Computed values

r²SCAN predicts that CaRh$_2$Sn$_2$ (P4/nmm) has a ρ of 7.54 g cm⁻³, an energy above the lowest-energy combination of other phases of -4 meV atom⁻¹, a cohesive energy of 4.56 eV atom⁻¹ and a DOS at the Fermi level of 0.48 per eV per atom. r²SCAN predicts that Sm2B4O9 (P-1) has a formation energy per atom of -3.09 eV atom⁻¹. r2SCAN+rVV10 predicts that Pt$_3$TlAs (P4/nmm) has a ρ of 15.68 g cm⁻³, an energy above the lowest-energy combination of other phases of 157 meV atom⁻¹, a cohesive energy of 4.88 eV atom⁻¹ and a DOS at the Fermi level of 0.50 per eV per atom. r²SCAN gives the (010) surface plane of Cu$_2$GeTeS$_2$ (Cmc2$_1$) an E$_{vac}$ − E$_{VBM}$ of 5.05 eV. r²SCAN gives interstitial Cl (Cl$_{\mathrm{i}}$) in half-Heusler NiZnSb (remark: with the framework broken) a Cl–host binding energy for a single guest atom of -2.67 eV. the RPA on formation and cohesion (on r2SCAN's orbitals) gives BaNiZn2 (Cmcm) a formation energy in the random phase approximation of -0.21 eV atom⁻¹ and a cohesive energy E$_{coh}$ from ACFDT-RPA of 2.27 eV atom⁻¹. HSEsol predicts that La$_3$CuGeSe$_7$ (P6$_3$) has a volume per atom of 24.9 A^3/atom. In the lab, it shows a volume of 25.46 Å³/atom (diffraction). r2SCANh predicts that Ba$_8$Sr$_7$CdTi$_{16}$O$_{48}$ (I4mm) has a computed energy band gap of 3.12 eV. r2SCAN+rVV10 gives Ta$_5$Ge$_3$B (P6$_3$/mcm) a formation energy per atom of -0.53 eV atom⁻¹. r²SCAN gives Ca2PtCu (P21/m) a shear modulus G of 27 GPa and an elastic modulus (E) of 69 GPa. r²SCAN gives a neutral missing O atom (v$_{\mathrm{O}}$) in Ba$_2$CaUO$_6$ (P2$_1$/c) a vacancy-induced Δμ$_{tot}$ of 2 Bohr magnetons. r²SCAN gives Co$_5$SiB$_2$ (I4/mcm) a ρ of 7.74 g cm⁻³, an energy above the lowest-energy combination of other phases of 17 meV atom⁻¹, a cohesive energy of 5.34 eV atom⁻¹ and a DOS at the Fermi level of 0.35 per eV per atom. r2SCAN+rVV10 gives SrUF$_6$ (Fm-3m) (remark: the magnetic order is undecided) a net magnetic moment μ of 0.25 Bohr magnetons per atom. r²SCAN gives Cu$_{16}$Zn$_7$MnSn$_8$S$_{32}$ (I-4) a ρ of 4.57 g cm⁻³, an energy above the lowest-energy combination of other phases of 3 meV atom⁻¹ and a cohesive energy of 3.65 eV atom⁻¹. the study of doping limits (r2SCAN+rVV10, against HSE06's band edges) gives ordered Mg$_{0.2}$Hg$_{0.8}$Te (I-4m2) a depth of the n-type pinning level below the bottom of the conduction band of -0.423 eV and a p-type doping limit relative to the valence band maximum of -0.13 eV. r²SCAN predicts that the (30-31) surface plane of TiWSi (P-62m) has a specific surface energy of 2.57 J/m².